r2SCAN+U predicts that Fe at an interstitial site (Fe_i) in low-temperature orthorhombic La2NiO4 (remark: with the framework broken) has a binding energy of an extra iron atom to the host lattice of -3.37 eV.
r2SCAN meta-GGA gives Bi3ScO6 [Ia-3, No. 206] a calculated minimum direct energy gap of 2.56 eV.
r2SCAN meta-GGA predicts that Ag2InBSe4 [I-4, No. 82] has a calculated minimum direct energy gap of 1.09 eV.
r2SCAN meta-GGA gives the (01-18) face of Cd7Pb2 [R-3m, No. 166] a vacuum work function of 4.04 eV.
r2SCAN meta-GGA gives the (13-1) surface of Zr15N16 [P-1] a surface formation energy of 1.54 J m-2.
r2SCAN meta-GGA predicts that the (0001) face of ZrRu2 [P6_3/mmc, No. 194] has a surface formation energy of 2.67 J m-2.
the study of doping limits (r2SCAN, against HSE06's band edges) predicts that NaGaTe2 [I4/mcm, No. 140] has an n-type Fermi-level limit below EC of 0.079 eV and a p-type doping limit relative to the valence band maximum of -0.14 eV.
r2SCAN with the RPA's correction gives a neutral O vacancy defect (VO) in cobalt blue (CoAl2O4) a RPA-corrected oxygen vacancy formation energy of 6.59 eV.
r2SCAN meta-GGA gives the (001) face of LaPm2Si4 [Immm, No. 71] a vacuum work function of 2.44 eV.
r2SCAN meta-GGA gives Cu2CdGeTe3S [Cm, No. 8] a shear modulus of 24 GPa and a Young modulus of 63 GPa.
r2SCAN+rVV10 predicts that La3SbO [Pm-3m, No. 221] (remark: metallic, and in good metals electrons carry most of the heat) has a Debye-averaged speed of sound of 2.30 km s⁻¹, a longitudinal sound velocity along the fastest direction of 4.20 km s⁻¹, a slowest speed of sound in any crystal direction of 1.96 km s⁻¹, a characteristic acoustic impedance of the polycrystalline material of 30.0 MRayl and a minimum lattice thermal conductivity at 300 K (Cahill model) of 0.51 W/m·K.
r2SCAN meta-GGA gives ScTiSn [I4/mmm, No. 139] a volume per atom of 21.8 Å3/atom.
r2SCAN+rVV10 predicts that the (105) face of Ca2ScPt7As3 [I-4m2, No. 119] has a surface formation energy of 1.52 J m-2.
r2SCAN meta-GGA gives Zr4CN [Imma, No. 74] a crystal density of 6.43 g cm⁻³, a ΔE vs. competing phases of 42 meV per atom, an E_coh per atom of 6.89 eV/atom and an electronic DOS g(EF) of 0.41 per eV per atom.
band alignment (HSE06, as a correction to r2SCAN+rVV10) gives the (211) face of Ba4Nb6O19 [I23, No. 197] (remark: from the mean of two faces 1.6 eV apart; the crystal distorts in a learned potential) a HSE06 minimum band offset relative to rutile TiO2 of -1.31 eV, a hole barrier height from rutile TiO2 (HSE06) of -1.31 eV and a HSE06 conduction band offset at the most stable surface relative to rutile TiO2 of 0.46 eV.
r2SCAN+rVV10 predicts that Li2MgSnSe4 [I-4, No. 82] has a bulk modulus K of 35 GPa.
r2SCAN meta-GGA gives Gd2CoGa4Ge2 [I4/mmm, No. 139] a shear modulus of 59 GPa and a Young modulus of 145 GPa.
DFT (PBEsol) predicts that Nb6Cr7 [R-3m, No. 166] has a magnetic moment of 0.00 μ_B/atom.
r2SCAN meta-GGA predicts that Te2O5 [P21] has a crystal density of 5.58 g cm⁻³, a ΔE vs. competing phases of -7 meV per atom and an E_coh per atom of 3.68 eV/atom. Experimentally, it has a density of 5.69 g/cm³.
r2SCAN+rVV10 gives Sc2Pt9Sb [P4/mmm, No. 123] a magnetic moment of 0.00 μ_B/atom.
r2SCAN+rVV10 gives the (11-20) face of Rb2GeTeO6 [R3, No. 146] an E_vac − E_VBM (semilocal DFT) of 6.30 eV and an electron affinity Eea calculated with a semilocal XC functional of 2.77 eV.
r2SCAN meta-GGA predicts that V4GaC2 [Cmcm, No. 63] has a shear modulus of 118 GPa and a Young modulus of 301 GPa.
r2SCAN+rVV10 gives rutile GeO2 a volume per atom of 9.2 Å3/atom. In the lab, it shows a volume of 9.22 Å³/atom (diffraction).
r2SCAN meta-GGA predicts that the (10-10) surface of Ti3C2P [P63/mmc] has an Ead (intact H2O, r2SCAN) of -0.85 eV.
r2SCAN+rVV10 predicts that the (110) surface of GeTe3 [Pmm2] has a surface formation energy of 0.33 J m-2.
HSE06 hybrid DFT predicts that Y11TcF36 [P1] has a calculated bandgap energy of 3.73 eV.
r2SCAN+rVV10 gives In26AlP27 [F-43m, No. 216] a volume per atom of 25.3 Å3/atom.
r2SCAN+rVV10, against HSE06's band edges predicts that Pd at an interstitial site (Pd_i) in ZnInAsSe [R3m, No. 160] has a donor transition level below the conduction band minimum of 0.65 eV and a min(ET − EV, EC − ET) for the deepest defect level of 0.37 eV.
r2SCAN meta-GGA gives Sr5La5CuNi4O20 [P1] (face: (1 1 3)) an area-averaged γ of the equilibrium crystal shape (ECS) of 1.13 J m-2, a percentage area of the main crystallographic form in the equilibrium habit of 36 %, a flatness of the equilibrium crystal shape of 1.321, an elongation of the Wulff polyhedron of 1.01, a sphericity Ψ of the equilibrium particle shape of 0.90 and an E_f of a 5 nm nanoparticle of -2.508 eV/atom.
r2SCAN meta-GGA gives interstitial F in Sr3W2O9 [C2/c] a lattice volume expansion due to a single fluorine interstitial of 25.8 Å3 and a F-induced change in net cell magnetic moment (one atom added) of 1 μ_B.
r2SCAN+rVV10 gives NaAlTe2 [I4/mcm] a magnetic moment of 0.00 μ_B/atom.
r2SCAN meta-GGA predicts that TaMoB2 [Amm2, No. 38] has a shear modulus of 210 GPa and a Young modulus of 514 GPa.